Calculated properties

We ran rev-vdW-DF2 on 3R graphite (C) (+2% uniaxial strain along [0001]) and found that its mean atomic volume is 9 Å^3/atom. When unstrained C (R-3m) is measured, the volume is 8.74 Å³/atom (diffraction). When Ni₄Cu₃Zn [I4/mmm, tetragonal] (-0.8% biaxial strain in the (100) plane) is calculated with MGGAC (remark: doubtful: the average over energy may be far from the value at the Fermi level itself, and can even change the other way), the DOS near EF (about ±0.2 eV) is 1.061 states/eV per atom. When A15 V₃Ge is calculated with PBEsol, the lowest zone-center optical phonon frequency (negative if imaginary) is 129.6 cm^-1. We ran vdW-DF2 on SrZn₅Se₆ [C2/m, monoclinic] (remark: doubtful: it includes the strain energy of another functional's geometry) and found that its heat of formation is -0.7 eV per atom. We ran mBJ on Cu2InAlO4 [P2/m] (at 1.5 GPa) and found that its conduction-band effective mass is 0.65 m0. When Mg5Y [P4/mmm] is calculated with vdW-DF-cx, the power reflection coefficient at 589 nm is 74.24 %, the RI at 589 nm is 2.218, the extinction coefficient k at 589 nm is 4.907, the RI at 193 nm is 0.319 and the extinction coefficient k at 193 nm is 1.416. We ran PBEsol on HfAu5 [Cmmm] and found that its lowest zone-center optical phonon frequency (negative if imaginary) is 60.07 cm^-1. When V₂GaC MAX phase (+1% biaxial strain in the (0001) plane) is calculated with PBEsol, the DOS near EF (about ±0.2 eV) is 0.558 states/eV per atom, the strain-induced change in total energy is 2.382 meV per atom and the average in-plane stress (tensile positive) is 3.346 GPa. We ran PBEsol on NbFeIrNi [Pmmm, orthorhombic] (spins up-up-down) and found that its DOS near EF (about ±0.4 eV) is 0.765 states/eV per atom, its spin polarization around the Fermi energy is -12.50 %, its largest on-site spin moment is 1.563 μ_B and its energy relative to the FM-initialized state is 52.33 meV per Fe atom. We ran r2SCAN on In2GaSb3 [C2/m] (Immm order) and found that its mass per unit volume is 6.888 g/cm^3 and its ⟨dNN⟩ is 2.943 Å. We ran r2SCAN on Ta4Re [I4/m] and found that its DOS near EF (about ±0.2 eV) is 0.767 states/eV per atom. When W₃CrO₁₂ [Cm, monoclinic] (at 10 GPa) is calculated with r2SCAN, the maximum distance from O to its first-shell neighbors is 2.050 Å and the ΔV/V is -5.538 %. We ran PBEsol on hexagonal Li3Sb [P63/mmc] (+3.6% biaxial strain in the (0001) plane, other dimensions held) and found that its strain-induced change in total energy is 12.29 meV per atom and its average in-plane stress (tensile positive) is 2.787 GPa. We ran TASK on Pb₃CdS₂Se₂ [R3m, rhombohedral] (remark: doubtful) and found that its conduction-band effective mass is 0.26 m0. We ran WC on TaGe [Cmmm, orthorhombic] and found that its DOS near EF (about ±0.4 eV) is 0.836 states/eV per atom. We ran PBEsol on Mo5Cr [C2/m] and found that its mean atomic volume is 15 Å^3/atom.